formula & symmetry & case & functional & remark & result & measured \\
\hline
(100)-oriented tetragonal Ga2LaSc2 surface & I4/mmm, #139 & film thickness 8.8 Å & LDA & - & work function φ 3.20 eV & - \\
orthorhombic Cu2Pd10Re3Ti & Pmmm, #47 & - & PBEsol & - & cell volume per atom 14.2 Å3/atom & - \\
tetragonal Ru3V2Zn & P4/mmm, #123 & point defect Au_{Ru} (next to 6 Ru and 8 V), 1/12 substitution & r2SCAN+SOC & doubtful: it includes the strain energy of another functional's geometry & substitution energy E_sub 1.23 eV & - \\
(010)-oriented orthorhombic Pb4Se2SnTe3 surface & Imm2, #44 & film thickness 6.3 Å & HSE06 & - & surface energy γ 0.09 J/m^2 & - \\
Fe2NiP & P1 & - & HSE06 & - & electronic DOS in a window of about ±0.4 eV centered on the Fermi energy 0.345 states/eV per atom; spin polarization P close to the Fermi level -34.60 %; largest local magnetic moment (spin contribution) 3.058 μB & - \\
rhombohedral Pt3Ru2 & R-3m, #166 & - & optB88-vdW & doubtful: it includes the strain energy of another functional's geometry & E_f 0.00 eV per atom & - \\
(001)-oriented orthorhombic AuLaS2 surface & Pmma, #51 & film thickness 17.3 Å & MS1 & - & ionisation energy 4.32 eV & - \\
Rh4Zn3Sb & I4/mmm & (100) surface, 8.6 Å film & LDA & doubtful: it includes the strain energy of another functional's geometry & surface energy γ 2.02 J/m^2 & - \\
(100)-oriented tetragonal Ag2InSr2 surface & P4/mbm, #127 & film thickness 8.1 Å & HSE06 & - & work function φ 2.51 eV & - \\
monoclinic AlPSe3 & C2/m, #12 & point defect Sn_{P}, 1/6 substitution & rVV10 & - & calculated largest gap near EF 0.313 eV; calculated energy gap between occupied and unoccupied states 0.000 eV & - \\
triclinic SScSe & P-1, #2 & - & r²SCAN & doubtful & electron band mass 0.51 m₀ & - \\
tetragonal Ag6MgRh2Sc7 & I4mm, #107 & - & LDA & - & E_f -0.47 eV per atom & - \\
(100)-oriented tetragonal As2Ir2Sr surface & I4/mmm, #139 & film thickness 6.1 Å & PET-OMat-S (machine-learned potential) & - & surface energy γ 0.92 J/m^2 & - \\
rhombohedral CsF6I & R-3, #148 & point defect S_{F}, 1/18 substitution & HSE06 & doubtful: it includes the strain energy of another functional's geometry & substitution energy E_sub 4.03 eV & - \\
(110)-oriented orthorhombic Cu2GeHgSe2Te2 surface & Fmm2, #42 & film thickness 6.0 Å & HSE12 & - & calculated band gap 1.47 eV & - \\
hexagonal Co3SiTa2 & P6_3/mmc, #194 & - & HSE06 & - & electronic DOS in a window of about ±0.4 eV centered on the Fermi energy 0.607 states/eV per atom & - \\
monoclinic AgLiO4Sb2 & Pm, #6 & - & SOGGA & - & static dielectric constant κ 16.2 & - \\
(11-20)-oriented hexagonal Ca2ClN surface & P6_3/mmc, #194 & film thickness 5.4 Å & r2SCAN+D3(BJ) & doubtful: the result may owe much to the strain of another method's geometry & ionisation energy 3.12 eV & - \\
YAu6Al & C2/m & neutral Y vacancy, 32-atom cell & PBEsol & - & average outward breathing displacement of the defect's nearest neighbours -0.209 Å; maximum host-atom displacement 0.969 Å & - \\
(110)-oriented monoclinic HfO2 surface & C2/m, #12 & film thickness 8.9 Å & HSE06 & - & calculated direct gap Eg,dir 6.221 eV & bulk HfO2 (monoclinic, P21/c): smallest direct gap 5.61 eV (powder, 300 K, diffuse reflectance) \\
Sr2Bi2O5 & P21/c & neutral Bi-on-Sr antisite, 36-atom cell, from the pure elements & r²SCAN & - & defect formation energy 5.97 eV & - \\
(110)-oriented tetragonal Al2CoNi2Pt surface & P4mm, #99 & film thickness 6.0 Å & PBEsol & - & total magnetic moment per atom 0.24 Bohr magnetons per atom & - \\
monoclinic Al2BGaInP5 & Cm, #8 & - & PBEsol & - & crystallographic density Dx 3.433 g/cm3; mean NN distance 2.266 Å; lattice parameter a 31.50 Å; b lattice parameter 3.797 Å; c lattice constant 6.554 Å; β (conventional cell) 94.07 ° & - \\
(100)-oriented orthorhombic As3GaIn2 surface & Cmc2_1, #36 & film thickness 12.3 Å & PET-OMat-S (machine-learned potential) & - & surface energy γ 0.40 J/m^2 & - \\